Within MACE-MPA-0 (machine-learned potential), AgCo₂W in #123 is found to have a bulk modulus B of 209 GPa.

B3 ZnO (under uniaxial strain of -2.4% in the [110] direction) was studied in PBEsol, where its bulk modulus B equals 151 GPa. When unstrained ZnO (P63mc) is measured, the bulk modulus is 143 GPa.

CsCl-type TlCa was studied in PBE, where its bulk modulus B equals 31 GPa.

Mo2CSi in Pmm2 was studied in MACE-MPA-0 (machine-learned potential) (remark: doubtful: it relaxed to a cell whose proportions differ from the given one's by over 8%), where its bulk modulus B equals 185 GPa.

Within PBEsol, zinc-blende AlP in F-43m (+2.4% biaxial strain in the (001) plane) is found to have a bulk modulus B of 79 GPa. In experiments on unstrained AlP (F-43m), the bulk modulus is 95 GPa.

Within PET-OMAD-S (machine-learned potential), Al₂CuAg in #187 is found to have a bulk modulus B of 105 GPa.

Al₂Nb₄CN in #164 was studied in PBEsol, where its bulk modulus B equals 182 GPa.

Pt was studied in AM05, where its bulk modulus B equals 294 GPa. When Pt (Fm-3m) is measured, the bulk modulus is 278 GPa.

Within r²SCAN, Al₄Pt in #139 is found to have a bulk modulus B of 119 GPa.

Within PBEsol, GaNi₂Hf in #225 is found to have a bulk modulus B of 180 GPa.

Within PET-OMat-S (machine-learned potential), VTaC₂ in #160 is found to have a bulk modulus B of 199 GPa.

Within PBEsol, Ni₂ZrSi₂ in #139 is found to have a bulk modulus B of 185 GPa.

γ-CuBr in F-43m was studied in PBEsol, where its bulk modulus B equals 54 GPa. Experimentally, it has a bulk modulus of 36.6 GPa (powder, high-pressure neutron diffraction).

Within PET-OMAD-S (machine-learned potential), Ca₂AsBr in #166 is found to have a bulk modulus B of 31 GPa.

ZnSiN2 in R3m (+3% biaxial strain in the (11-20) plane) was studied in PBEsol, where its bulk modulus B equals 142 GPa.

B1 ScS was studied in LDA, where its bulk modulus B equals 120 GPa.

Within PBEsol, hcp Re in #194 (P = 4 GPa) is found to have a bulk modulus B of 419 GPa. Measurements on Re (P63/mmc) at ambient pressure find a bulk modulus of 372 GPa (300 K).

Ag2InGe in P4/mmm was studied in SevenNet-0 (machine-learned potential), where its bulk modulus B equals 72 GPa.

ordered Zn₀.₂₅Hg₀.₇₅Te in #215 was studied in PET-OMAD-S (machine-learned potential), where its bulk modulus B equals 43 GPa.

HfTaC₂ in #123 was studied in PBEsol, where its bulk modulus B equals 301 GPa.

Ti₂ZrVN₄ in #123 was studied in PBEsol, where its bulk modulus B equals 282 GPa.

Within PBEsol, Al₂W₄CN in #164 is found to have a bulk modulus B of 259 GPa.

PdAuGaSb in P3m1 was studied in PBEsol, where its bulk modulus B equals 112 GPa.

Within PET-OMAD-S (machine-learned potential), ordered Si₀.₅Sn₀.₅ in #187 is found to have a bulk modulus B of 57 GPa.